Simulation summary

## Fe₂Co₄InAl [R3̄m, #166]
DFT (LDA) results
largest atomic spin magnetic moment: 2.700 μB

## A-type gadolinium oxide, (0001) in-plane biaxial strain of -1%
DFT-HSE06 results
largest atomic spin magnetic moment: 6.843 μB

## MnGeS2 [C2/m]
TPSS results
largest atomic spin magnetic moment: 4.215 μB

## low-temperature 2H-barium manganite, +1% uniaxial deformation along [0001]
DFT-PBEsol results
largest atomic spin magnetic moment: 2.713 μB
ΔE vs. the undeformed cell: 0.741 meV/atom
longitudinal stress in uniaxial tension (+) or compression (−): 2.065 GPa
measured: BaMnO3 (P63cm): ordered moment = 1.31 μB (for Mn, at 1.7 K, by neutron diffraction, on a powder)

## manganese selenide [R3̄m, #166], (0001) in-plane biaxial strain of -1.5%
AM05+U results
largest atomic spin magnetic moment: 4.453 μB

## MnP-type FeAs [Pnma]
rSCAN results
largest atomic spin magnetic moment: 1.844 μB
measured: ordered moment = 0.5 μB (MnP type, for Fe, double helix magnetic order)

## TiTaO₄ [P4̄2₁m, #113], (001) in-plane biaxial strain of -1.5%
DFT-HSE06 results
largest atomic spin magnetic moment: 0.864 μB

## Na₂CaFeF₇ [Ima2, #46]
DFT-r2SCAN results
largest atomic spin magnetic moment: 4.300 μB

## KNaFeF4 [Amm2], on the lattice of KNaMnF4
DFT-r2SCAN results
largest atomic spin magnetic moment: 3.376 μB

## Sr₃ZrIrO₇ [I4mm, #107]
DFT-HSE06 results
largest atomic spin magnetic moment: 0.494 μB

## CoNiF4 [Cmmm], +3.6% biaxial strain in the (001) plane
mBJ results
largest atomic spin magnetic moment: 2.857 μB

## CuVP₂O₈ [P2₁/m, #11]
PBE+U results
largest atomic spin magnetic moment: 1.100 μB